DFT results

r2SCAN run on ScTi₂VO₆ (R3, #146), neutral Ti interstitial (Tiᵢ), cell size N_atoms = 40 (remark: doubtful) finished: maximum host-atom displacement Δr_max = 0.298 angstrom
PBEsol run on CaAg₂Zn₂ (I4/mmm, #139), (100) face, 4.2 Å thick layer finished: electron work function = 3.80 eV
HSE06 run on Ca₆Zn₅Ga (Cmmm, #65), (010) face, 22.9 Å thick layer (remark: doubtful: it includes the strain energy of another functional's geometry) finished: surface formation energy = 0.69 J/m^2
PBEsol+D3(BJ) run on AgAu₅Cu₁₀ (Immm, #71) finished: theoretical band gap = 0.00 eV
r2SCAN run on cesium dibromoiodide (CsIBr₂) (R-3m, #166), (11-20) face, 6.4 Å thick layer finished: electron affinity χ = 4.14 eV
HSE06 run on strontium hexafluorogermanate (SrGeF₆) (R-3m, #166) finished: ΔH_f = -3.19 eV/atom
HSE06 run on CrRh3 (Pm-3m), Mo substituting for Cr, 1 in 8 finished: substitution energy = -0.48 eV
SOGGA run on chalcopyrite silver indium telluride, Cd atom occupying an Ag lattice site (Cd_Ag), substitution level 1/8 finished: substitution energy = 0.23 eV
HSE06 run on Ag₃Al (C2/c, #15), (001) face, 4.7 Å thick layer finished: theoretical band gap = 0.00 eV
PBEsol run on MgHg₃Se₄ (I-42m, #121), Ga atom occupying a Hg lattice site (Ga_Hg) (site 1 of 2), substitution level 1/12 finished: substitution energy = -0.35 eV
r²SCAN+D4 run on In₃GaSe₄ (P1, #1), neutral Ga vacancy defect (Vac_Ga) (site 1 of 2), cell size N_atoms = 32 finished: theoretical widest band gap in the vicinity of the Fermi level = 0.769 eV, theoretical energy separation between the highest filled and lowest empty states = 0.000 eV
SevenNet-0 (machine-learned potential) run on YNb₂O₆ (C2/m, #12) finished: ΔH_f = -2.84 eV/atom
HSE06 run on Sc₄Ru₂ZnGa (R-3m, #166), (11-20) face, 11.4 Å thick layer finished: theoretical band gap = 0.00 eV
PBEsol+SOC run on MnCu₃In₄ (I4/mmm, #139) finished: magnetic moment = 0.33 μB per atom
PBEsol run on Cu₂HgSiSe₄ (Pmn2₁, #31), Te atom occupying a Hg lattice site (Te_Hg), substitution level 1/4 (remark: doubtful) finished: substitution energy = 1.68 eV
LDA run on Ga₅AlP₅Sb (Pmm2, #25), neutral Ga vacancy defect (Vac_Ga) (site 2 of 5), 24-atom simulation cell, with respect to the elemental phases (remark: doubtful: it includes the strain energy of another functional's geometry) finished: energy of formation = 4.26 eV
MS-PBEl run on Ba2In2O5 (Ima2), Ti substituting for In (4-fold site), 1 in 8 (remark: doubtful: it includes the strain energy of another functional's geometry) finished: substitution energy = -4.45 eV
WC run on Cs₂InCl₅ (I4mm, #107), neutral Cl vacancy defect (Vac_Cl) (1-fold site), cell size N_atoms = 32 finished: total spin moment per cell = 1 μB, largest atomic spin magnetic moment = 0.552 μB
PBEsol+D3(BJ) run on Cd₂HgTe₃ (C2, #5), neutral Cd interstitial (Cdᵢ), 24-atom simulation cell, with respect to the elemental phases (remark: doubtful: it includes the strain energy of another functional's geometry) finished: energy of formation = 0.41 eV
BEEF-vdW run on FeCo₄NiPd₂ (Cm, #8) (remark: doubtful: it includes the strain energy of another functional's geometry) finished: ΔH_f = 0.08 eV/atom
MACE-MPA-0 (machine-learned potential) run on HfTiN₂ (R3m, #160), neutral B interstitial (Bᵢ), 28-atom simulation cell, with respect to the elemental phases finished: energy of formation = 1.22 eV
HISS run on CuZrP₂ (P4/nmm, #129) finished: DOS within ~0.4 eV of E_F = 0.219 states/eV per atom
AM05 run on HfPtSi (Pnma, #62) (remark: doubtful: it includes the strain energy of another functional's geometry) finished: ΔH_f = -1.19 eV/atom
PBEsol run on La₂SbTe₃ (P4/nmm, #129) finished: DOS within ~0.4 eV of E_F = 0.209 states/eV per atom, G_Hill = 32.83 GPa, Young's modulus E in the Hill approximation = 83.44 GPa, elastic stiffness constant C11 = 102.3 GPa, elastic stiffness constant C12 = 56.81 GPa, elastic stiffness constant C13 = 33.86 GPa
optB88-vdW run on Sc₄InGeC₂ (P-6m2, #187) finished: DOS within ~0.4 eV of E_F = 0.435 states/eV per atom
PBEsol run on La₂RhAgBi₄ (P-4m2, #115), neutral Bi vacancy defect (Vac_Bi) (site 1 of 3), cell size N_atoms = 32 finished: DOS within ~0.4 eV of E_F = 0.634 states/eV per atom
BEEF-vdW run on Pd₈Zn₂Se (P4/mmm, #123), neutral Se vacancy defect (Vac_Se), 44-atom simulation cell, with respect to the elemental phases (remark: doubtful: it includes the strain energy of another functional's geometry) finished: energy of formation = 1.58 eV
r2SCAN run on NaCl-type lanthanum antimonide, neutral La vacancy defect (Vac_La), antimony-rich, 32 atoms/cell finished: energy of formation = 3.12 eV
OFR2 run on Ga₃AlP₃Sb (P3m1, #156), Ge atom occupying a Ga lattice site (Ge_Ga) (site 2 of 6), substitution level 1/18 (remark: doubtful: it includes the strain energy of another functional's geometry) finished: substitution energy = 1.21 eV
PBEsol run on copper chromite (CuCr₂O₄) (Fd-3m, #227) finished: DOS within ~0.4 eV of E_F = 0.555 states/eV per atom, spin polarization near the Fermi level = 98.22 %, largest atomic spin magnetic moment = 2.307 μB; vs lab value: CuCr2O4 (Fddd): ordered moment = 2.61 μB (for Cr, 2 K, neutron powder diffraction)
PBEsol+SOC run on VPd2NiGe2 (P21/m), (001) surface, 7.2 Å film finished: electron work function = 4.46 eV
vdW-DF run on V₂GaC MAX phase, Ir atom occupying a Ga lattice site (Ir_Ga), substitution level 1/8 (remark: doubtful: it includes the strain energy of another functional's geometry) finished: substitution energy = 0.01 eV